First-principles data

KNa2SbO4 (I-42m, no. 121) by DD-RSH-CAM → theoretical smallest valence-to-conduction band gap at the same k-point 6.704 eV
ordered Ga0.75Al0.25N (I-42m, no. 121), biaxial ε_∥ = +1.2%, (001) plane by DD-RSH-CAM → theoretical smallest valence-to-conduction band gap at the same k-point 3.945 eV [measured: Ga0.75Al0.25N (alloy, P63mc): band gap = 3.95 eV (film, 106 nm, 300 K, spectroscopic ellipsometry)]
CsNaSeF6 (P312, no. 149), biaxial ε_∥ = +2%, (0001) plane by DD-r2SCANH → theoretical smallest valence-to-conduction band gap at the same k-point 8.624 eV
sodium indium sulfide NaInS2 (P3m1, no. 156) by HSE06 → theoretical smallest valence-to-conduction band gap at the same k-point 2.910 eV
Zn2Cd3SSe4 (Imm2), +1.5% biaxial strain in the (001) plane by M06 (remark: doubtful: the k-mesh, or the interpolation on it, may be too coarse) → theoretical smallest valence-to-conduction band gap at the same k-point 2.143 eV
zinc selenide (P3m1, no. 156), biaxial ε_∥ = +3%, (0001) plane by HSE06 → theoretical smallest valence-to-conduction band gap at the same k-point 2.135 eV [measured: unstrained ZnSe (F-43m): band gap = 2.58 eV (298 K)]
Mg4S3Te (Cm) by HSE12s → theoretical smallest valence-to-conduction band gap at the same k-point 2.830 eV
BaPdO3 (P63mc), -1.2% uniaxial strain along [11-20] by GW (G0W0 from HSE06) → theoretical smallest valence-to-conduction band gap at the same k-point 4.086 eV
GeSi2 (P-3m1, no. 164), biaxial ε_∥ = +1.5%, (0001) plane by evGW0@r2SCAN → theoretical smallest valence-to-conduction band gap at the same k-point 1.595 eV
TiZr2S3Se3 (P3m1, no. 156) by LAK → theoretical smallest valence-to-conduction band gap at the same k-point 0.665 eV
ordered In0.4Al0.6As0.6P0.4 (R3m, no. 160) by r2SCAN+rVV10 → theoretical smallest valence-to-conduction band gap at the same k-point 1.828 eV
ordered Zn0.5Cd0.5SnPAs (C2, no. 5), +1% uniaxial deformation along [001] by MS1 → theoretical smallest valence-to-conduction band gap at the same k-point 0.359 eV
LiCa4Ga3N6 (Im-3m) by LDA → theoretical smallest valence-to-conduction band gap at the same k-point 1.452 eV
magnesium aluminum selenide MgAl2Se4 (I-42m, no. 121), biaxial ε_∥ = -1.5%, (001) plane by GW (G0W0 from r2SCAN) → theoretical smallest valence-to-conduction band gap at the same k-point 3.921 eV
calcium aluminum gallium oxide CaAlGa3O7 (P1, no. 1) by r2SCAN (remark: doubtful: the cell isn't fully relaxed) → theoretical smallest valence-to-conduction band gap at the same k-point 3.636 eV
PtSe (P42/mmc), on the lattice of PtS by HSE06 → theoretical smallest valence-to-conduction band gap at the same k-point 1.721 eV